Computed values

Crystal & Symmetry & System & experimental value & Functional & Remark & Result \\
\hline
TaIr8 & I4/mmm & (100) surface, 8.2 Å film & - & r²SCAN & - & density of states within about 0.2 eV of the Fermi level 1.117 states/eV per atom \\
Pt₃Cu₄ & I4/mmm & - & - & MEAM (force field) & - & elastic constant C44 78.81 GPa; Poisson's ratio (Hill average) 0.359; longitudinal speed of sound in a polycrystal 4.100 km/s; transverse speed of sound in a polycrystal 1.921 km/s; elastic Debye temperature 271.7 K \\
CuCo₂Sn₂ & P2/c & Pt_Co defect (11-fold site), 1 of 12 replaced & - & PBEsol & doubtful: it relaxed to a cell whose proportions differ from the given one's by over 8% & substitution energy -0.3 eV \\
Nb2W2S7Te & P1 & neutral Nb vacancy (4-fold site), 24-atom cell, from the pure elements & - & optB86b-vdW & doubtful: it includes the strain energy of another functional's geometry & defect formation energy 4.4 eV \\
MgAg₂TiS₄ & I4̄ & - & - & HSE06 & - & volume 23 Å³ per atom \\
La2Co2B3C & P1 & - & - & r²SCAN & - & energy of formation -0.2 eV per atom \\
Ta₄GaP & P4/mcc & - & - & SOGGA & - & density of states within about 0.4 eV of the Fermi level 0.533 states/eV per atom \\
PdAl₄Si & I4₁/amd & neutral V_Al defect, 48-atom supercell, referenced to the pure elements & - & PET-OMAD-S (machine-learned potential) & - & defect formation energy 1.2 eV \\
Ni2SbTe3 & P-3m1 & - & - & HISS & - & density of states within about 0.4 eV of the Fermi level 0.374 states/eV per atom \\
Ru5Pt4 & I4/mmm & (100) surface, 8.1 Å film & - & HSE06 & - & theoretical band gap 0.0 eV \\
Co₂Ni₃Cu₂ & I4mm & (100) surface plane, slab thickness = 4.9 Å & - & r²SCAN & - & work function 4.6 eV \\
rhabdophane-type lanthanum phosphate & - & Sn_P defect, 1 of 6 replaced & undoped LaPO4 (P21/c): band gap = 8.7 eV & HSE06 & doubtful: the run may have ended in a false, metastable or unconverged electronic or spin state & theoretical widest gap near the Fermi level 5.207 eV; theoretical gap between filled and empty levels 0.000 eV \\
ScAgSn & P63mc & (10-10) surface, 7.9 Å film & - & HSE06 & - & theoretical band gap 0.0 eV \\
Zr3ZnP & Cmcm & - & - & rVV10+SOC & - & density of states within about 0.4 eV of the Fermi level 0.850 states/eV per atom \\
BaPd2Zn2 & Fmmm & - & - & r²SCAN & - & lattice constant a 6.594 Å; lattice constant b 6.180 Å; lattice constant c 10.27 Å; density 7.637 g/cm³; mean distance to the nearest neighbour 2.723 Å; mean distance from Pd to its 4 nearest neighbours 2.560 Å \\
Y₆CSe₃S₂ & C2/m & (010) surface plane, slab thickness = 11.6 Å & - & r²SCAN & - & work function 2.7 eV \\
Mg₈Ga & I4/mmm & Si_Ga defect, 1 of 8 replaced & - & r²SCAN & - & density of states within about 0.4 eV of the Fermi level 0.356 states/eV per atom \\
TaW₃N₄ & Pmm2 & neutral V_N defect (site 3 of 4), 32-atom supercell, referenced to the pure elements & - & HSE06 & doubtful: it includes the strain energy of another functional's geometry & defect formation energy 1.0 eV \\
TaMo2Si2C5 & P3m1 & neutral Li interstitial, 40-atom cell & - & PBEsol & - & density of states within about 0.4 eV of the Fermi level 0.456 states/eV per atom \\
Au₂In₂BiSb & P4̄m2 & Sn_In defect (site 1 of 2), 12.5% Sn doping & - & LDA & - & density of states within about 0.4 eV of the Fermi level 0.390 states/eV per atom \\
RbK₂P & Fm3̄m & As_P defect, 1 of 8 replaced & - & HSE06 & - & theoretical widest gap near the Fermi level 1.594 eV; theoretical gap between filled and empty levels 1.594 eV \\
SrRu₂Ge₂ & I4/mmm & Al_Ge defect, 1 of 10 replaced & - & LDA & - & density of states within about 0.4 eV of the Fermi level 0.543 states/eV per atom \\
SrPt₅Sb & P1̄ & neutral Pt_Sb defect, 42-atom supercell, referenced to the pure elements & - & PET-MAD-S 1.6 (machine-learned potential) & - & defect formation energy 1.6 eV \\
Rh₅Zn & - & (101) slab, approximately 10 Å thick, {331} in cubic notation & - & SOGGA & - & work function 4.6 eV \\
YAg₂GaAl & P4/nmm & (100) surface plane, slab thickness = 4.1 Å & - & PET-OMAD-S (machine-learned potential) & - & surface energy 1.2 J/m² \\
In3B2PAs4 & Imm2 & (010) surface, 7.6 Å film & - & r²SCAN & - & mean distance to the nearest neighbour 2.294 Å; distance between the film's outermost nuclei 6.707 Å; shortest distance between two atoms 2.037 Å \\
BaCu₂O₂ & I4₁/amd & Au_Cu defect, 1 of 12 replaced & - & HSE06 & - & substitution energy 0.7 eV \\
Fe₂Co₂Ge & - & (0001) slab, around 12 Å in thickness, indices relative to the ordered structure's axes, outermost Fe exchanged for Ru & - & r²SCAN & - & net moment 1.7 μB per atom \\
WCl₄ (tungsten tetrachloride) & C2/m & Te_Cl defect (site 1 of 3), 1 of 24 replaced & - & LDA & doubtful: it includes the strain energy of another functional's geometry & substitution energy 1.5 eV \\
Sb₂SSe₂ & R3̄m & - & Sb2SSe2 (alloy, Pnma): band gap = 1.25 eV (nanostructure, optical absorption) & HSE06+D3 & - & theoretical smallest direct gap 0.376 eV \\
Au4LiPd2 & Immm & - & - & PBEsol & - & longitudinal speed of sound in a polycrystal 3.659 km/s; transverse speed of sound in a polycrystal 1.604 km/s; elastic Debye temperature 215.4 K \\
LaSe2 & C2/m & Sb substituting for Se (next to 4 La and 1 Se), 1 in 16 & - & r²SCAN & - & change in volume per atom 1.867 % \\